Calculated properties

Compound; Symmetry; Case; Theory; Remark; Result; measured
Na3NbO8; I-42m; -; GGA-PBEsol; -; calculated band gap 2.55 eV; -
HfSn2SiO8; C2/m; -; SevenNet-0+D3(BJ) (machine-learned potential); -; minimum optical phonon frequency ω_min at the Γ point (imaginary modes negative) 96.06 1/cm; -
trigonal Te; P3121; +0.75% uniaxial strain along [11-20]; PBE+D3(BJ); -; average volume per atom 31.9 A^3/atom; unstrained Te (P3221): volume 33.77 Å³/atom (diffraction)
ordered Hf0.25Ti0.75O2; Cmmm; -1.5% biaxial strain in the (100) plane; GFN1-xTB (tight binding); doubtful; m_e* 3.86 m0; -
zirconium tin carbide MAX phase; -; -; r²SCAN; -; ΔE_f -0.92 eV/atom; -
KO3Br; R3m; -; GGA-PBE; -; m_e* 0.85 m0; -
Ti5Nb; Pmmm; -1.2% biaxial strain in the (010) plane; GGA-PBE; doubtful; energy relative to the unstrained structure 1.103 meV atom⁻¹; -
WCrO6; Cmmm; -; PET-OMAD-S (machine-learned potential); without LO-TO splitting; highest phonon wavenumber at q = 0 (without LO–TO splitting) 993 1/cm; -
TaWN2; P3m1; -; GGA-PBE; -; "mass density 12.96 g/cm3; average distance from each atom to its closest neighbor 1.980 Å; a-axis lattice constant 3.053 Å; c lattice constant 12.46 Å; W-site bond length averaged over the 4 nearest neighbours 2.062 Å"; -
Ba2SrWO6; R-3; -; GGA-PBEsol; without LO-TO splitting; highest phonon wavenumber at q = 0 (without LO–TO splitting) 800 1/cm; -
ordered In0.25Ga0.75Se0.5S0.5; P3m1; -2.25% biaxial strain in the (0001) plane; PBE+D3(BJ); -; "energy relative to the unstrained structure 9.248 meV atom⁻¹; ⟨σ_∥⟩ (tension positive) -2.717 GPa"; -
HfSnSe4; P-3m1; -; PBE+D3(BJ); doubtful: the gap is so narrow that the bands may be inverted; harmonic mean of the directional hole effective masses 0.509 m0; -
AlBiFe2O6; C2/m; -; GGA-PBE; "not the ground state; doubtful: it includes the strain energy of another functional's geometry"; ΔE_f -1.20 eV/atom; -
GdPt3; Pm-3m; -; GGA-PBEsol; -; calculated band gap 0.00 eV; -
B1 zirconium mononitride; -; -1.5% biaxial strain in the (001) plane; GGA-PBE; -; "mass density 7.372 g/cm3; average distance from each atom to its closest neighbor 2.264 Å; shortest Zr nearest-neighbour distance 2.264 Å; maximum first-shell bond length around zirconium 2.313 Å; ε_⊥ (normal to the (001) plane) 0.642 %"; unstrained ZrN (rocksalt, Fm-3m): density 7.3 g/cm³ (X-ray density)
zinc-blende gallium(III) arsenide; -; +1.5% biaxial strain in the (110) plane, other dimensions held; GGA-PBE; -; minimum optical phonon frequency ω_min at the Γ point (imaginary modes negative) 240.4 1/cm; -
CuGaSeTe; Cc; -; GGA-PBE; -; average volume per atom 25.4 A^3/atom; -
K4Na4SiGe3As8; C2; -3.6% biaxial strain in the (001) plane; PET-OMat-S (machine-learned potential); -; average volume per atom 28.0 A^3/atom; -
Ca2Fe2PbO7; Cmc21; -; PBE+U; -; highest spin moment of any atom 4.210 Bohr magnetons; -
fcc Ca; Fm-3m; -; PBE+SOC; -; "electronic density of states near the Fermi level (within about 0.2 eV) 1.261 states/eV per atom; Fermi-surface average of v_F 3.739 10⁵ m/s"; -
MgZn5O6; P3m1; +2% biaxial strain in the (0001) plane; LDA; -; calculated band gap 0.99 eV; -
TiMoIr3Co3; P-4m2; -1% biaxial strain in the (001) plane; GGA-PBEsol; -; average volume per atom 12.6 A^3/atom; -
GeTiO3; Amm2; -; GGA-PBE; -; calculated band gap 2.07 eV; -
Mg2HgSeTe2; I-4m2; on the lattice of Cd2HgSeTe2; PET-OMAD-S (machine-learned potential); -; minimum optical phonon frequency ω_min at the Γ point (imaginary modes negative) 22.83 1/cm; -
Fe2PtNi5; P4/mmm; +0.5% uniaxial strain along [001]; GGA-PBEsol; -; "a-axis lattice constant 3.567 Å; c lattice constant 7.106 Å; mass density 11.03 g/cm3; average distance from each atom to its closest neighbor 2.479 Å; shortest Ni nearest-neighbour distance 2.465 Å; maximum first-shell bond length around nickel 2.571 Å"; -
ZrGeO4; Cmmm; at 4.5 GPa; HSE06@PBE; -; calculated direct band gap 3.326 eV; -
BaNiSe2; R-3m; +1% biaxial strain in the (0001) plane; optB88-vdW; -; net spin moment 0.00 μB per atom; -
CdZnSn2O6; R3; -1% biaxial strain in the (0001) plane; GGA-PBE; -; calculated direct band gap 1.238 eV; -
Al3B5As8; Pm; at 2 GPa; rev-vdW-DF2; -; "maximum first-shell bond length around boron 2.152 Å; volumetric change -3.323 %"; -
manganese(II) sulfide; R-3m; -3.6% biaxial strain in the (0001) plane; GGA-PBEsol; -; "highest spin moment of any atom 3.847 Bohr magnetons; energy relative to the unstrained structure 19.02 meV atom⁻¹; ⟨σ_∥⟩ (tension positive) -4.892 GPa"; unstrained MnS (α, Fm-3m): ordered moment 5 μB (for Mn, 4.2 K)
ordered Mg0.5Zn0.5O; Pmn2_1; +1.6% biaxial strain in the (001) plane; GGA-PBE; -; average volume per atom 12.5 A^3/atom; -
Li2TaSbO6; P4/m; -; LDA; -; calculated band gap 1.52 eV; -